Calculated properties

## tetragonal TaSbO5 (I4mm), under 5 GPa
PET-MAD-S 1.6 (machine-learned potential) results
mean atomic volume: 17.6 A^3/atom

## rutile SnO2 (P42/mnm), +1% biaxial strain in the (001) plane
DFT (LDA) results
half-trace of the in-plane stress tensor (compression negative): 3.051 GPa

## hexagonal Mo3ReS8 (P-6m2), biaxially strained by +2.4% in the (0001) plane
PBE+D3(BJ) results
a-axis length: 3.222 Å
c lattice constant: 23.76 Å
crystal density: 5.679 g/cm^3
average nearest-neighbor distance: 2.409 Å
shortest bond length from S to its first coordination sphere: 2.388 Å
maximum first-shell S–neighbour separation r_max: 2.416 Å

## orthorhombic Cd3CoSe2S2 (Amm2), spin-restricted
DFT-PBE results
mean atomic volume: 24.8 A^3/atom

## Pb3ZrTi2O9 (Pm), +2.4% biaxial strain in the (001) plane
DFT-PBE results
computed electronic band gap: 2.00 eV

## monoclinic PbGe3 (Cm)
DFT-PBEsol results
Debye temperature from elastic constants: 208.7 K

## CuZn2AlSe4 (I-42m)
DFT-PBE results
electron effective mass m*: 0.10 m_0

## tetragonal Hf3SnO8 (P4/mmm)
DFT-PBE results
mean atomic volume: 11.0 A^3/atom

## cubic Ni (Fm-3m)
DFT-r2SCAN results
K0: 217 GPa
measured: bulk modulus = 187.6 GPa (0 K)

## hexagonal Au3Cu3Sn2 (P-6m2), biaxially strained by +1% in the (0001) plane
revPBE+SOC results
electronic DOS in a window of about ±0.2 eV centered on the Fermi energy: 0.278 states/eV per atom

## Au2AgIn (Amm2)
DFT-r2SCAN results
crystal density: 13.90 g/cm^3
average nearest-neighbor distance: 2.897 Å
a-axis length: 4.750 Å
unit cell dimension b: 5.935 Å
c lattice constant: 10.46 Å
average of the 12 shortest interatomic distances from the In site: 2.969 Å

## monoclinic NaSi (C2/c), biaxially strained by +1.6% in the (001) plane
DFT-PBEsol results
electron effective mass m*: 0.29 m_0